Calculated properties

## C2Hf2NNb [P3m1]
revPBE results
formation energy: -1.04 eV/atom

## GeSi3 [P3m1]
revPBE results
calculated smallest direct gap: 0.680 eV

## SSe5 [P1], -2% uniaxial strain parallel to [001]
r2SCAN+D3(BJ) results
volume: 26.6 Å³/atom

## Al3GaO8Zn2 [Cm], +3% uniaxial strain parallel to [010]
PBEsol results
calculated band gap: 2.21 eV

## CoInNi [P63/mmc], 8 GPa
PBE results
density of states within about 0.2 eV of the Fermi level: 1.155 states/eV per atom
spin polarisation near the Fermi level: -42.01 %

## SeTeZn2 [P3m1]
revPBE results
volume: 27.2 Å³/atom

## S4SnW [P3m1]
r2SCAN+rVV10 results
formation energy: -0.54 eV/atom

## CaAl2ZrO6 [R32], at 4.5 GPa
PBEsol results
lattice constant a: 5.176 Å
lattice constant c: 12.40 Å
density: 4.870 g/cm³
mean distance to the nearest neighbour: 1.920 Å

## Mo2S3Se, sheet, +0.5% biaxial strain in its plane
PBE results
hole mass (harmonic mean over directions): 3.056 m_e
energy relative to the unstrained cell: 0.557 meV/atom
mean in-plane stress, positive in tension: 0.761 N/m

## Co3GeNiSi3 [Pm]
optB88-vdW results
density of states within about 0.2 eV of the Fermi level: 0.426 states/eV per atom

## CdMgTe2 [R3m]
PBEsol results
lattice constant a: 4.576 Å
lattice constant c: 22.34 Å
density: 4.820 g/cm³
mean distance to the nearest neighbour: 2.794 Å
shortest distance from Cd to another atom: 2.810 Å

## O4SiSn [Fmmm]
PBEsol results
calculated smallest direct gap: 2.429 eV

## PbZrO3 [Amm2], +2.25% shear strain between [001] and [010]
PET-OMAD-S+D3(BJ) (machine-learned potential) results
energy relative to the unstrained cell: 0.874 meV/atom
shear stress: 0.829 GPa

## HfMo2Si4Zr [Pmm2], 4 GPa
PBE results
volume: 16.0 Å³/atom

## Cl3Li2 [R-3c]
PET-OMAD-S (machine-learned potential) results
volume: 18.5 Å³/atom

## double perovskite Ba2CoMoO6, biaxially strained by -2% in the (001) plane
r2SCAN results
remark: doubtful: the cells may differ in a second way, such as a distortion that only some of them made, so their differences needn't come from the stated change
energy relative to the unstrained cell: -14.97 meV/atom
mean in-plane stress, positive in tension: -2.848 GPa
density of states within about 0.2 eV of the Fermi level: 0.205 states/eV per atom

## SSbZn [Pnma]
LDA results
formation energy: -0.33 eV/atom

## AlInSb2 [P-4m2], 4 GPa
GW (G0W0@LDA) results
calculated band gap: 1.20 eV

## GaInS2, atomically thin sheet, -0.5% in-plane biaxial strain
MACE-MPA-0 (machine-learned potential) results
lowest optical phonon at the zone centre (negative if imaginary): 59.31 cm⁻¹

## barium stannate (BaSnO3) [Imma], -1.6% uniaxial strain parallel to [001]
PBEsol results
volume: 14.0 Å³/atom
measured: unstrained BaSnO3 (Pm-3m): volume 13.87 Å³/atom (diffraction)

## BiGe2Sb3Se8 [C222]
HSE06 results
remark: doubtful: the step to a band edge, which was taken from another method's bands, may not hold here
calculated band gap: 0.00 eV

## bismuth-I, under biaxial strain of +1.5% in the (0001) plane, other dimensions fixed
PET-MAD-S 1.6 (machine-learned potential) results
energy relative to the unstrained cell: 4.079 meV/atom
mean in-plane stress, positive in tension: 1.149 GPa

## Ga6InAlN8 [P-42m], +0.5% biaxial strain in the (001) plane
PET-OMAD-S (machine-learned potential) results
volume: 11.8 Å³/atom

## Mo2ReS8Ta [Pmm2], biaxially strained by +1% in the (010) plane
HSE06@PBE results
calculated band gap: 0.98 eV